Calculated properties

| Compound | Symmetry | Case | observed | Method | Remark | Highest phonon wavenumber at q = 0 (without LO–TO splitting) [1/cm] |
|---|---|---|---|---|---|---|
| KNa$_{2}$Hg$_{3}$SbP | No. 160 | - | - | PBEsol | without LO-TO splitting | 268 |
| Na2MgHgF6 | R3 | - | - | LDA | without LO-TO splitting | 469 |
| BaSrMg4In2Ga2 | Amm2 | - | - | PET-OMat-S (machine-learned potential) | without LO-TO splitting | 219 |
| B1 InSe | - | +1.5% biaxial strain in the (001) plane | unstrained InSe (gamma (layered), R3m): highest zone-centre phonon 227 cm⁻¹ (Raman) | HSE06 | without LO-TO splitting | 117 |
| Hf$_{2}$Pt$_{2}$GaSb | No. 122 | - | - | r2SCAN | without LO-TO splitting | 200 |
| 3R-WS$_{2}$ | No. 160 | +0.5% uniaxial strain along [11-20] | unstrained WS2 (P63/mmc): highest zone-centre phonon 438.3 cm⁻¹ (powder, 300 K, infrared reflectance) | rev-vdW-DF2 | without LO-TO splitting | 424 |
| Y2La2ON3 | Pm | - | - | SevenNet-l3i5 (machine-learned potential) | without LO-TO splitting | 460 |
| In4GaAl3P8 | P-4m2 | - | - | PBEsol | without LO-TO splitting | 436 |
| ordered BeCd$_{0.5}$Hg$_{0.5}$Se$_{2}$ | No. 82 | - | - | PBEsol+SOC | without LO-TO splitting | 501 |
| ordered K$_{0.5}$Rb$_{0.5}$HF$_{2}$ | No. 97 | - | - | PBEsol | without LO-TO splitting | 1574 |
| NbVFe | Imma | - | - | PET-OMat-S (machine-learned potential) | without LO-TO splitting | 361 |
| CrB-type YGe | Cmcm | +2.4% shear strain between [010] and [100] | - | SevenNet-0 (machine-learned potential) | without LO-TO splitting | 155 |
| CdZn$_{6}$S$_{7}$ | No. 160 | - | - | PBEsol | without LO-TO splitting | 345 |
| MgZrAu$_{2}$Si$_{2}$ | No. 187 | - | - | MACE-MPA-0 (machine-learned potential) | without LO-TO splitting | 269 |
| ordered PbSe$_{0.6}$Te$_{0.4}$ | No. 160 | - | - | r2SCAN | without LO-TO splitting | 166 |
| Pd$_{4}$Cu | No. 139 | - | - | r2SCAN | without LO-TO splitting | 228 |
| NbW$_{4}$Mo | No. 12 | +1.5% uniaxial strain along [010] | - | r2SCAN | without LO-TO splitting | 272 |
| CaAuZn2Si | I4mm | -3.6% uniaxial strain along [100] | - | PBEsol | without LO-TO splitting | 342 |
| ordered In$_{0.2}$Al$_{0.8}$P$_{0.2}$As$_{0.8}$ | No. 44 | - | - | MACE-MPA-0 (machine-learned potential) | without LO-TO splitting | 394 |
| CsCaP | No. 189 | - | - | PET-MAD-S 1.6+D3(BJ) (machine-learned potential) | without LO-TO splitting | 274 |
| Sb$_{2}$Al$_{3}$P$_{5}$ | No. 119 | at 3 GPa | - | HISS | without LO-TO splitting | 493 |
| Ga$_{5}$N$_{3}$Sb$_{2}$ | No. 160 | - | - | PET-OMat-S (machine-learned potential) | without LO-TO splitting | 647 |
| Hf3NbC4 | Pm-3m | - | - | PET-OMAD-S (machine-learned potential) | without LO-TO splitting | 582 |
| Al$_{3}$AsSb$_{2}$ | No. 156 | - | - | LDA | without LO-TO splitting | 360 |